Ba4AsBiO [I4mm, No. 107] was studied in r2SCAN0, where its calculated E_gap equals 2.1 eV.
Within SCAN0, NaCl-type CdS (+1% isotropic strain within the (111) plane) is found to have a calculated E_gap of 2.1 eV. In experiments on unstrained CdS (P63mc), the band gap is 2.42 eV.
Within WC, half-Heusler LiMgP is found to have a calculated E_gap of 1.4 eV. As measured, it has a band gap of 2.43 eV (optical).
Within HISS, ZrPtAg [I4mm, No. 107] (at the lattice parameters of TiPtAg) is found to have a calculated E_gap of 0.0 eV.
Within DFT-PBEsol, MgZn2O3 [Imm2] is found to have a calculated E_gap of 1.4 eV. Measurements on MgZn2O3 (alloy, P63mc) find a band gap of 3.99 eV (film, optical transmission).
Ti2AlN [R3m, No. 160] was studied in TASK, where its calculated E_gap equals 0.0 eV. In the lab, Ti2AlN (MAX phase, P63/mmc) shows a band gap of 0 eV (a metal, no gap).
BaSrCaB2O6 [Cm] was studied in HSEsol, where its calculated E_gap equals 5.6 eV.
YCdInO4 [R3m, No. 160] (at the lattice parameters of ScCdInO4) was studied in SCAN0, where its calculated E_gap equals 3.6 eV.
Within DFT-r2SCAN, Cr2MoVN4 [P3m1, No. 156] (+2.4% isotropic strain within the (0001) plane) is found to have a calculated E_gap of 0.0 eV.
Within WC, TiPSe [Immm, No. 71] is found to have a calculated E_gap of 0.0 eV.
Within HSE06+D3(BJ), TaB2F8 [C2/m] (on the lattice of VB2F8) is found to have a calculated E_gap of 0.0 eV.
Within DFT (LDA), ZrS3 [P2_1/m, No. 11] is found to have a calculated E_gap of 0.8 eV. In the lab, it shows an optical gap of 2.08 eV (ZrSe3 type, single crystal, indirect exciton gap, E perpendicular to b, optical absorption).
Within DFT-PBEsol, Nb8Ag [I4/mmm, No. 139] (+1% (001) biaxial strain, out-of-plane dimension fixed) is found to have a calculated E_gap of 0.0 eV.
Within DFT (LDA), CdI2-type HfS2 (+1.5% axial strain in the [11-20] direction) is found to have a calculated E_gap of 0.9 eV. Experiment gives HfS2 (P-3m1) a band gap of 1.96 eV (n-type).
matlockite-type BaHCl was studied in PBEsol0, where its calculated E_gap equals 5.1 eV.
OsAlCl6 [R-3m, No. 166] was studied in MVS (remark: not the ground state), where its calculated E_gap equals 0.0 eV.
AgNO3 [R-3c, No. 167] (+4.5% shear deformation between [0001] and [11-20]) was studied in mBEEF, where its calculated E_gap equals 2.1 eV.
CdZn3Te4 [R3m, No. 160] was studied in revM06, where its calculated E_gap equals 3.3 eV.
AlIn3Se4 [Pm-3m, No. 221] was studied in AM05, where its calculated E_gap equals 0.0 eV.
Cd3Au3Ag2 [C2/m] was studied in r2SCAN+SOC, where its calculated E_gap equals 0.0 eV.
Within DFT-HSE06, SnO [Pmn2_1, No. 31] (+0.75% shear deformation between [100] and [010]) is found to have a calculated E_gap of 2.1 eV. Measurements on unstrained SnO (P4/nmm) find a band gap of 0.7 eV (indirect, approximate).
Ti2Rh [I4/mmm, No. 139] (-3% axial strain in the [001] direction) was studied in DFT-HSE06, where its calculated E_gap equals 0.0 eV. In the lab, unstrained Ti2Rh (phase not stated) shows a band gap of 0 eV (a metal, no gap).
In3Al2As5 [R3m, No. 160] (+1.5% axial strain in the [0001] direction) was studied in evGW0@r2SCAN, where its calculated E_gap equals 1.0 eV.
BeNaAgSiSe4 [I-4, No. 82] was studied in RS-DDH, where its calculated E_gap equals 2.8 eV.
Ag2FeVS4 [Amm2, No. 38] was studied in DFT-HSE06 (remark: not the ground state; doubtful), where its calculated E_gap equals 1.2 eV.
β-BeO (+1% axial strain along [001] at fixed cross-section) was studied in DFT-HSE06, where its calculated E_gap equals 9.0 eV. When unstrained BeO (P63mc) is measured, the band gap is 10.4 eV.
Within rev-vdW-DF2+SOC, Ba2ScRuO6 [R-3m] (on the lattice of Ba2LaRuO6) (remark: doubtful: the gap is so narrow that the bands may be crossed or inverted) is found to have a calculated E_gap of 0.1 eV.
Within DFT-PBEsol, Sr2Bi2O7 [Imma] (+1% biaxial strain in the (010) plane) is found to have a calculated E_gap of 0.3 eV.
ScTiMn4 [F-43m, No. 216] was studied in DFT (LDA), where its calculated E_gap equals 0.0 eV.
Within DFT-r2SCAN, MgZr2Ti [P4/mmm, No. 123] is found to have a calculated E_gap of 0.0 eV.
Within HISS+SOC, SrMgC2O6 [R-3, No. 148] (+2% isotropic strain within the (0001) plane) is found to have a calculated E_gap of 8.1 eV.
Ga3PAsSb [Cm] was studied in r2SCANh, where its calculated E_gap equals 0.6 eV.